| formula | symmetry | system | theory | remark | result | lab value |
|---|---|---|---|---|---|---|
| VPO3 | - | two-dimensional (2D) nanosheet, bilayer, 180° twist, O on top of O | PBE | doubtful: it includes the strain energy of another functional's geometry | interlayer binding energy of the bilayer -1.324 J/m^2 | - |
| hexagonal Nb4AlGaC2 | P-6m2, no. 187 | m/n superlattice, m = 1, n = 1 | PBE | - | ΔEf -0.60 eV per atom | - |
| ordered In0.5Ga0.5S | - | two-dimensional (2D) nanosheet, bilayer, 0° twist, S at the hollow site | r²SCAN+D3(BJ) | - | theoretical Eg 1.88 eV | - |
| orthorhombic SnPbCSi | Pmm2, no. 25 | m/n superlattice, m = 3, n = 3 | r²SCAN | - | ΔEf 0.85 eV per atom | - |
| CuAu-ordered GaAs0.5P0.5 | - | - | GW (G0W0@PBE) | - | theoretical Eg 1.31 eV | GaAs0.5P0.5 (alloy, F-43m): band gap 2.0 eV (300 K) |
| GaSb | - | two-dimensional (2D) nanosheet | r²SCAN | - | electron work function 4.45 eV | - |
| monoclinic ordered Si0.375Ge0.375Sn0.25 | Pm, no. 6 | m/n superlattice, m = 1, n = 1 | PBEsol | - | ΔEf 0.11 eV per atom | - |
| orthorhombic Zn2GeSe2S2 | Fmm2, no. 42 | m/n superlattice, m = 1, n = 1 | LDA | - | harmonic average of the effective mass of holes over crystal directions 0.338 mₑ | - |
| In2AlGaO6 | P-3m1 | 2 + 2 superlattice | PBEsol | - | harmonic average of the effective mass of holes over crystal directions 2.658 mₑ | - |
| TaNb5C6 | P-62m | - | LDA | - | theoretical Eg 0.00 eV | - |
| orthorhombic In3AlPNSb2 | Pmm2, no. 25 | m/n superlattice, m = 1, n = 1 | PBEsol | - | volume per atom 24.6 Å3/atom | - |
| monoclinic HfZr2MoC4 | Cm, no. 8 | - | r²SCAN | - | theoretical Eg 0.00 eV | - |
| monoclinic ZrTaGe2Si2 | C2, no. 5 | m/n superlattice, m = 1, n = 1 | PET-MAD-S 1.6 (machine-learned potential) | - | bulk elastic modulus 135 GPa | - |
| rhombohedral MgSnO3 | R3m, no. 160 | - | SevenNet-0+D3(BJ) (machine-learned potential) | - | ΔEf -2.06 eV per atom | - |
| Bi2AlRuO6 | R3 | 2 + 2 superlattice | PBE | - | highest spin magnetic moment among all atomic sites 0.827 Bohr magnetons | - |
| monoclinic In2AlGaSb2As2 | Pm, no. 6 | m/n superlattice, m = 1, n = 1 | PBEsol | - | volume per atom 28.6 Å3/atom | - |
| GaAs | - | - | PET-OMAD-S (machine-learned potential) | - | volume per atom 22.7 Å3/atom | volume 22.59 Å³/atom (diffraction) |
| tetragonal BaSrTiSnO6 | P4mm, no. 99 | m/n superlattice, m = 1, n = 1 | PBEsol | - | volume per atom 13.0 Å3/atom | - |
| orthorhombic In6PNAs4 | Pmm2, no. 25 | m/n superlattice, m = 2, n = 2 | SevenNet-l3i5 (machine-learned potential) | - | ΔEf -0.12 eV per atom | - |
| IrPd | Pmmn | 2 + 2 superlattice | PET-OMAD-S (machine-learned potential) | - | volume per atom 14.2 Å3/atom | - |
| monoclinic Ga2AlInAs2Sb2 | Pm, no. 6 | m/n superlattice, m = 1, n = 1 | PBEsol | - | ΔEf -0.19 eV per atom | - |
| trigonal MnCo2Ni | P3m1, no. 156 | - | SevenNet-0 (machine-learned potential) | - | shear modulus (VRH average) 82.64 GPa; Young's modulus (Voigt–Reuss–Hill average) 222.7 GPa; C11 337.2 GPa; C12 191.6 GPa; C13 173.8 GPa; C33 446.8 GPa | - |
| InGaSeTe | - | two-dimensional (2D) nanosheet, bilayer, parallel stacking, Se over Ga | PBE+D3(BJ) | doubtful | electron affinity χ 3.75 eV | - |
| tetragonal LaGdPt2Bi2 | P-4m2, no. 115 | m/n superlattice, m = 1, n = 1 | HSEsol | - | total magnetic moment per atom 1.19 Bohr magnetons per atom | - |